## LaInF<sub>6</sub> (lanthanum indium fluoride) (Fm-3m), neutral H at an interstitial site (H<sub>i</sub>), vs. pure elements, 32 atoms/cell
r²SCAN+D3(BJ) results
energy of formation: 2.18 eV

## Hf8W4Al11Sn (C2/m)
r2SCAN meta-GGA results
lattice constant a: 10.71 Å
lattice parameter b: 10.53 Å
c-axis length: 7.518 Å

## Rb2Sn2O3 (R-3m), Bi substituting for Sn, 25% Bi
DFT-LDA results
remark: doubtful
net spin magnetization integrated over the cell: 0.000 μ_B
highest spin moment of any atom: 0.000 μ_B

## Ti2Al (P63/mmc), (10-10) surface, 7.8 Å film
HSE12s results
density of states within about 0.2 eV of the Fermi energy: 0.930 states/eV per atom

## Ir3Cu (C2/m), neutral Cu vacancy, 36-atom cell, Ir-rich
BEEF-vdW results
remark: doubtful: it includes the strain energy of another functional's geometry
energy of formation: 1.44 eV

## zircon-type scandium orthovanadate (I4<sub>1</sub>/amd), Pb-on-Sc substitution (Pb<sub>Sc</sub>), Pb doping level: 25%
PBEsol+U results
remark: doubtful
calculated widest band gap in the vicinity of the Fermi level: 1.216 eV
experiment: undoped ScVO4 (I41/amd): optical gap 3.49 eV (77 K, lowest band of the luminescence excitation spectrum)

## intermetallic Ba<sub>2</sub>Mg<sub>2</sub>ScBi<sub>4</sub> (C2/m)
DFT (PBEsol) results
compression modulus: 36 GPa

## InGa<sub>7</sub>Al<sub>2</sub>As<sub>2</sub>Sb<sub>8</sub> (Pm)
PET-OMat-S+D3(BJ) (machine-learned potential) results
enthalpy of formation: -0.09 eV/atom

## intermetallic ScAu, (110) film, about 14 Å thick, with lithium in place of the outermost scandium
HSE06 hybrid DFT results
calculated E<sub>gap</sub>: 0.00 eV

## Ag<sub>3</sub>Te (silver telluride) (C2/m), neutral vacant Te site (Va<sub>Te</sub>), 32-atom host supercell, Te-rich regime
HSE06 hybrid DFT results
remark: doubtful: it includes the strain energy of another functional's geometry
energy of formation: 0.69 eV

## intermetallic Y<sub>2</sub>IrRh (P4/mmm), neutral Y antisite on the Ir site (Y<sub>Ir</sub>), supercell of 32 atoms
DFT (PBEsol) results
density of states within about 0.4 eV of the Fermi energy: 0.515 states/eV per atom

## MgZn<sub>2</sub>S<sub>2</sub>Te (Imm2), (100) surface plane, film 4.0 angstroms in thickness
r²SCAN+D4 results
electron affinity χ: 3.04 eV

## Li₂ThBr₆ (P3̄1m, no. 162), 2D form, 1 ML
r²SCAN+rVV10+SOC results
electron affinity χ: 3.39 eV

## AgZn<sub>2</sub>GaS<sub>4</sub> (silver zinc gallium sulfide) (I-42m), (100) surface plane, film 8.2 angstroms in thickness
HISS results
electron affinity χ: 4.22 eV

## La<sub>3</sub>YSb<sub>4</sub> (lanthanum yttrium antimonide) (Cmmm), neutral He at an interstitial site (He<sub>i</sub>), vs. pure elements, 32 atoms/cell
DFT (PBEsol) results
energy of formation: 1.23 eV

## Sn<sub>2</sub>Si<sub>3</sub>C<sub>2</sub>Ge<sub>3</sub> (C2)
DFT (PBEsol) results
calculated energy separation between the highest filled and lowest empty states: 0.026 eV